DFT results

## orthorhombic lanthanum(III) iodide (Cmcm), holes
HSE06 + SOC results
S at carrier concentration 1e+18 cm⁻³ and T = 300 K: 447 μV K⁻¹
S at carrier concentration 1e+19 cm⁻³ and T = 300 K: 256 μV K⁻¹
S at carrier concentration 1e+20 cm⁻³ and T = 300 K: 98 μV K⁻¹
S at carrier concentration 1e+21 cm⁻³ and T = 300 K: 30 μV K⁻¹

## CaMnO3 (Pnma), at 300 K
r²SCAN+U results
κ$_L$: 8.8 W/(m K)
phonon thermal conductivity of the isotopically pure crystal: 8.9 W/(m K)
lattice contribution to the thermal conductivity with 100 nm grains: 6.1 W/(m K)
lattice component of thermal diffusivity: 2.9 mm²/s
volumetric specific heat at constant volume: 3.07 MJ/(m³ K)
heat-capacity-weighted anharmonic phonon linewidth as a percentage of frequency: 1.6
expt.: thermal conductivity 4.15 W/(m K) (295 K)

## orthorhombic BaAl$_2$Te$_2$Se$_2$ (Cccm), T = 600 K
r²SCAN+rVV10 results
median MFP of heat-carrying phonons: 7.2 nm
median v$_g$ of heat-carrying phonons: 1.5 km s⁻¹
median phonon lifetime (heat-carrying modes): 4.2 ps

## rhombohedral Ca$_2$Pt$_3$Si (R-3m)
PBEsol + SOC results
superconducting T$_c$ for a Coulomb pseudopotential of 0.10: 0.86 K
superconducting T$_c$ for a Coulomb pseudopotential of 0.16: 0.15 K